{"compound": "TaTi₂S₅Se", "space_group": "P3m1, trigonal", "method": "BEEF-vdW", "remark": "doubtful: it relaxed to a cell whose proportions differ from the given one's by over 8%", "volume [Å³/atom]": 22}
{"compound": "Ti₄AuAsN₂", "space_group": "P6̄m2, hexagonal", "method": "r²SCAN", "room-temperature resistivity [μΩ cm]": 35}
{"compound": "BeZn4SSe4", "space_group": "R3m", "method": "LDA", "orientationally averaged effective hole mass (harmonic average) [m_0]": 0.273}
{"compound": "CdCl₂", "space_group": "I4̄2d, tetragonal", "method": "r²SCAN", "lowest zone-center optical phonon frequency (negative if imaginary) [1/cm]": 43.41}
{"compound": "HfAg₂", "space_group": "P4/nmm, tetragonal", "system": "at 7.5 GPa", "method": "rev-vdW-DF2", "D(E) averaged from about 0.2 eV below to about 0.2 eV above EF [states/eV per atom]": 0.358}
{"compound": "ZrAl2", "space_group": "P6/mmm", "system": "-4.5% uniaxial strain along [1-100]", "experiment": "unstrained ZrAl2 (P63/mmc): band gap = 0 eV (a metal, no gap)", "method": "HSE06", "computed bandgap [eV]": 0.0}
{"compound": "ordered Ta₀.₅Nb₁.₅Ni", "space_group": "Amm2, orthorhombic", "method": "r²SCAN", "average bond length from Nb to its 12 closest atoms [Å]": 2.845}
{"compound": "CsKScBiTe₄", "space_group": "P2/m, monoclinic", "method": "HSE06", "orientationally averaged effective hole mass (harmonic average) [m_0]": 0.762, "mixing enthalpy with respect to P2/m K₂ScBiTe₄ and P2/m Cs₂ScBiTe₄ [meV/atom]": 1.443}
{"compound": "ordered GeS₀.₅Te₀.₅", "space_group": "R3m, rhombohedral", "method": "LDA", "lowest zone-center optical phonon frequency (negative if imaginary) [1/cm]": 58.79}
{"compound": "theta-TaN", "space_group": "P6̄m2, hexagonal", "system": "+0.75% biaxial strain in the (10-10) plane", "method": "HSE06", "lowest zone-center optical phonon frequency (negative if imaginary) [1/cm]": 526.1}
{"compound": "ScPd2AgGa2", "space_group": "P-3m1", "method": "HSE06", "computed bandgap [eV]": 0.0}
{"compound": "γ′-Ni3Al", "space_group": "Pm-3m", "system": "+1.2% biaxial strain in the (110) plane", "experiment": "unstrained Ni3Al (Pm-3m): saturation moment per atom = 0.0563 μB (magnetization measurement)", "method": "r²SCAN", "magnetic moment [μB per atom]": 0.2}
{"compound": "V₄In₃", "space_group": "P6/mmm, hexagonal", "method": "HSE06", "remark": "not the ground state; doubtful: the pseudopotential, basis or grid may have caused an error; without LO-TO splitting", "ω_max(Γ) [1/cm]": 432}
{"compound": "In₅GaSe₆", "space_group": "Cm, monoclinic", "method": "LDA", "conduction-band effective mass [m_0]": 0.13}
{"compound": "CaClI", "space_group": "C2/m, monoclinic", "system": "+1.5% uniaxial strain along [001]", "method": "HSE06+D3", "computed bandgap [eV]": 5.4}
{"compound": "K2ScBO4", "space_group": "I-4", "method": "optPBE-vdW", "orientationally averaged effective hole mass (harmonic average) [m_0]": 2.206}
{"compound": "Lu₂In₂GaN₅", "space_group": "R3̄m, rhombohedral", "method": "TASK", "conduction-band effective mass [m_0]": 0.18}
{"compound": "MgScIrSn", "space_group": "F-43m", "method": "PET-OMat-S (machine-learned potential)", "remark": "without LO-TO splitting", "ω_max(Γ) [1/cm]": 289}
{"compound": "2H-ScCuO₂", "system": "at 5 GPa", "experiment": "ScCuO2 (P63/mmc) at ambient pressure: a = 3.219, c = 11.404 Å (300 K, diffraction)", "method": "r²SCAN", "lattice parameter along the a axis [Å]": 3.178, "c-axis lattice parameter [Å]": 11.35, "crystallographic density Dx [g cm⁻³]": 4.700, "mean nearest-neighbour distance [Å]": 1.886, "shortest Sc–X distance (X in the first shell) [Å]": 2.101, "longest Sc bond length in the first coordination shell [Å]": 2.101}
{"compound": "CdSn2As2", "space_group": "R-3m", "method": "HSE12s", "computed bandgap [eV]": 0.0}
{"compound": "KRb₃Pd₂H₄", "space_group": "Amm2, orthorhombic", "method": "r²SCAN", "remark": "without LO-TO splitting", "ω_max(Γ) [1/cm]": 1681}
{"compound": "LiHgBr₃", "space_group": "C2/m, monoclinic", "system": "+1% biaxial strain in the (001) plane", "method": "rVV10", "remark": "without LO-TO splitting", "ω_max(Γ) [1/cm]": 270}
{"compound": "LaGaF₆", "space_group": "Fm3̄m, cubic", "method": "PBEsol", "remark": "without LO-TO splitting", "ω_max(Γ) [1/cm]": 615}
{"compound": "SnSi₅", "space_group": "P3m1, trigonal", "method": "r²SCAN", "remark": "doubtful: the gap is so narrow that the bands may be inverted", "conduction-band effective mass [m_0]": 0.28}